Q: What does r²SCAN+rVV10 give for CsIn3Al2Te8 (space group C2/m)?
A: The computed energy gap is 0.84 eV.

Task: estimate the DFT-r2SCAN result for NbNi<sub>2</sub>Ir (space group Pmmn).
Answer: computed energy gap 0.00 eV

Task: estimate the DFT-HSE06 result for CdTi(BO<sub>3</sub>)<sub>2</sub> (space group P-31c).
Answer: computed energy gap 4.50 eV

Q: What does DFT-HSE06 give for BiGaCl<sub>4</sub> (space group Cm)?
A: The computed energy gap is 2.35 eV.

Q: What does GW (G₀W₀@r²SCAN) give for Cs2LiSbS4 (space group I-42m)?
A: The computed energy gap is 4.28 eV.

Task: estimate the DFT-r2SCAN result for Sc<sub>2</sub>Zr<sub>4</sub>NbIr<sub>3</sub> (space group P4/mbm).
Answer: computed energy gap 0.00 eV

Q: What does DFT-HSE06 give for ordered In0.2Ga0.2Al0.6As (space group P1)?
A: The computed energy gap is 2.11 eV.

Task: estimate the G0W0 with spin-orbit coupling result for HgAs2O6 (space group P-31m).
Answer: computed energy gap 3.06 eV

Task: estimate the DFT-r2SCAN result for TcSeS (space group F-43m).
Answer: computed energy gap 0.25 eV

Q: What does DFT-r2SCAN give for La4Pd12Sb (space group Im-3m)?
A: The computed energy gap is 0.00 eV.

Task: estimate the DFT-HSE06 result for Cs<sub>2</sub>B<sub>4</sub>O<sub>7</sub> (space group P-1).
Answer: computed energy gap 6.02 eV

Task: estimate the DFT-HSE06 result for lithium thioantimonite (space group R3c).
Answer: computed energy gap 3.30 eV

Experiment gives CsSnBr2Cl (alloy, Pm-3m) a band gap of 2.1 eV (diffuse reflectance).
Task: estimate the G0W0 with spin-orbit coupling result for CsSnBr2Cl (space group Pmc21).
Answer: computed energy gap 1.98 eV

Task: estimate the DD-r²SCANH with spin-orbit coupling result for K<sub>2</sub>HfSe<sub>3</sub> (space group C2/m).
Answer: computed energy gap 3.25 eV

Task: estimate the DFT-HSE06 result for Ba<sub>2</sub>GeBr<sub>6</sub> (space group P31m).
Answer: computed energy gap 3.97 eV

Q: What does DFT-HSE06 give for Cs3RhCl2F4 (space group No. 87)?
A: The computed energy gap is 3.68 eV.

In the lab, Hg3Se2Cl2 (I213) shows a band gap of 3.2 eV (diffuse reflectance).
Task: estimate the DFT-HSE06 result for Hg<sub>3</sub>Se<sub>2</sub>Cl<sub>2</sub> (space group I2<sub>1</sub>3).
Answer: computed energy gap 2.91 eV

Task: estimate the HSE06+D3 result for P<sub>4</sub>S (space group Amm2).
Answer: computed energy gap 2.01 eV

Task: estimate the DFT-r2SCAN result for sodium hexafluorohafnate (space group C2/c).
Answer: computed energy gap 7.15 eV

Task: estimate the r²SCAN+rVV10 result for Mg<sub>2</sub>HgIn<sub>2</sub> (space group I4/mmm).
Answer: computed energy gap 0.00 eV

Q: What does DFT-r2SCAN give for Ti<sub>2</sub>BeSi (space group Amm2)?
A: The computed energy gap is 0.00 eV.

Measurements on Bi12SnO20 (I23) find a band gap of 2.86 eV (powder, 295 K, diffuse reflectance).
Q: What does an optimally tuned hybrid with spin-orbit coupling give for Bi<sub>12</sub>SnO<sub>20</sub> (space group I23)?
A: The computed energy gap is 3.41 eV.

Q: What does DFT-HSE06 give for InSbTe<sub>3</sub> (space group P3m1)?
A: The computed energy gap is 0.00 eV.

Task: estimate the DFT-r2SCAN result for HgAs<sub>2</sub> (space group I4<sub>1</sub>22).
Answer: computed energy gap 0.00 eV

Task: estimate the DD-r²SCANH with spin-orbit coupling result for LaI<sub>2</sub>Br (space group Cmcm).
Answer: computed energy gap 3.74 eV

Task: estimate the DFT-HSE06 result for chromium(II) selenide (space group P4<sub>2</sub>/mmc).
Answer: computed energy gap 1.58 eV

Task: estimate the DD-r²SCANH with spin-orbit coupling result for Li<sub>2</sub>TaVO<sub>6</sub> (space group R3).
Answer: computed energy gap 4.33 eV

Q: What does r²SCAN+D4 give for Ta<sub>2</sub>O<sub>3</sub>(C<sub>2</sub>O<sub>4</sub>)<sub>2</sub> (space group Cmmm)?
A: The computed energy gap is 2.60 eV.

Q: What does vdW-DF-cx give for 1T-tantalum disulfide (space group P-3m1)?
A: The computed energy gap is 0.00 eV.

Task: estimate the DFT-HSE06 result for ScGeS<sub>3</sub> (space group P-31m).
Answer: computed energy gap 1.75 eV

Q: What does DFT-HSE06 give for Na2PtS2 (space group Cmc21)?
A: The computed energy gap is 2.26 eV.

Q: What does DFT-HSE06 give for Li<sub>4</sub>CuCl<sub>3</sub> (space group Pm-3m)?
A: The computed energy gap is 3.15 eV.